With revTPSS, we obtain for Ge2 Pd1 Pt1 (Pmc21) (remark: doubtful: it includes the strain energy of another functional's geometry) a ΔEf of -0.5 eV per atom. Calculations on ordered Ga0.6Al0.4Sb (R3m) with DFT-HSE06 yield a computed direct gap Eg,dir of 1.117 eV. As measured, Ga0.6Al0.4Sb (alloy, F-43m) has a band gap of 1.16 eV (300 K, cast ingot, p-type 8.6e17 to 2.8e18 cm-3, optical). Calculations on Ge2 Sn1 (P-3m1) with PET-OMAD-S (machine-learned potential) (remark: without LO-TO splitting) yield a top zone-centre optical mode of 253 cm^-1. With PBE0, we obtain for wurtzite HgS a computed bandgap of 1.1 eV. Experiment gives HgS (P3121) a band gap of 2.1 eV (red form). Calculations on a nanosheet of Cu2 S4 W1 (biaxially strained in plane by +1%) with DFT-HSE06 yield a valence band maximum below the vacuum level of 6.4 eV. With SCAN, we obtain for LiNbO3 (P4/mbm) a computed direct gap Eg,dir of 2.334 eV. When LiNbO3 (R3c) is measured, the smallest direct gap is 3.9 eV (single crystal, 298 K, direct transition). Calculations on a nanosheet of S3 Sb2 (uniaxial strain εyy = +2%, y in-plane and ⊥ shortest lattice vector) with DFT-r2SCAN yield a CBM depth below vacuum of 4.0 eV. Calculations on HgGa2S4 (P-42m) with DFT-PBEsol (remark: doubtful: it includes the strain energy of another functional's geometry) yield a ΔEf of -0.6 eV per atom. Calculations on ordered InP0.5Sb0.5 (R3m) with MACE-MPA-0 (machine-learned potential) yield a bulk elastic modulus of 48 GPa. With DFT-r2SCAN, we obtain for Se4 Ti5 (I4/m) ((001)-plane biaxial strain: +1.5%, cell clamped out of plane) a D(E) averaged from about 0.2 eV below to about 0.2 eV above EF of 0.754 states/eV per atom, a strain energy per atom of 5.551 meV/atom and an average in-plane normal stress (+ tensile, − compressive) of 3.042 GPa. With DFT-r2SCAN, we obtain for a nanosheet of Cu1 I6 Ni2 a highest spin moment of any atom of 1.383 μ_B. Calculations on wurtzite MgTe (under biaxial strain of +3% in the (10-10) plane) with GW (G0W0@PBEsol) yield a computed bandgap of 3.2 eV. In the lab, unstrained MgTe (β, wurtzite, P63mc) shows a band gap of 3.49 eV (direct). With GFN1-xTB (tight binding), we obtain for Nb1 S4 W1 (P-6m2) (under biaxial strain of +3% in the (0001) plane) a D(E) averaged from about 0.2 eV below to about 0.2 eV above EF of 0.797 states/eV per atom, a strain energy per atom of 17.46 meV/atom and an average in-plane normal stress (+ tensile, − compressive) of 5.130 GPa. With PET-OMat-S (machine-learned potential), we obtain for delafossite CuAlO2 (R-3m) (under biaxial strain of -1.6% in the (0001) plane) a volume of 10 Å³ per atom. In experiments on unstrained CuAlO2 (R-3m), the volume is 10.04 Å³/atom (diffraction). With DFT-PBEsol, we obtain for a nanosheet of Nb2 Pb1 S6 (remark: doubtful) a D(E) averaged from about 0.2 eV below to about 0.2 eV above EF of 0.284 states/eV per atom. Calculations on Pb1 Si1 (Pm-3m) with DFT-PBEsol yield a volume of 23 Å³ per atom. Calculations on O5 Ta1 V1 (Cmmm) (at p = 4.5 GPa) with DFT-r2SCAN yield a longest O bond length in the first coordination shell of 1.912 Å and a change in cell volume of -3.026 %. With LAK, we obtain for Ni2 Si3 Ta1 Ti2 (Pm) (lattice parameters set to HfTi2Ni2Si3 values) a D(E) averaged from about 0.2 eV below to about 0.2 eV above EF of 0.812 states/eV per atom. Calculations on As10 Ca9 Eu1 Mg5 (Cm) with PBE+U yield a magnetic moment of 0.3 μ_B/atom. Calculations on baddeleyite-type NbNO (under biaxial strain of -1.5% in the (001) plane) with MACE-MPA-0 (machine-learned potential) yield a strain energy per atom of 6.261 meV/atom and an average in-plane normal stress (+ tensile, − compressive) of -6.153 GPa. With DFT-r2SCAN, we obtain for NiAl (C2/m) (-2% biaxial strain in the (010) plane) a computed bandgap of 0.0 eV. In experiments on unstrained NiAl (CsCl structure, Pm-3m), the band gap is 0 eV (metallic, no gap). With DFT-PBEsol, we obtain for C6 Nb5 Ta1 (P-6) (under biaxial strain of -1% in the (0001) plane) (remark: doubtful: the cells may differ in a second way, such as a distortion that only some of them made, so their differences needn't come from the stated change) a D(E) averaged from about 0.4 eV below to about 0.4 eV above EF of 0.556 states/eV per atom, a strain energy per atom of 3.174 meV/atom and an average in-plane normal stress (+ tensile, − compressive) of -3.346 GPa. Calculations on ordered Ta0.5Nb0.5C (P3m1) (lattice parameters set to TaNbN2 values) with DFT-PBE yield a D(E) averaged from about 0.2 eV below to about 0.2 eV above EF of 0.637 states/eV per atom. Calculations on Ni1 Ti1 (P4/nmm) (at p = 7.5 GPa) with PET-MAD-S 1.6 (machine-learned potential) yield an enthalpy relative to the P-6m2 phase of -177.3 meV/atom.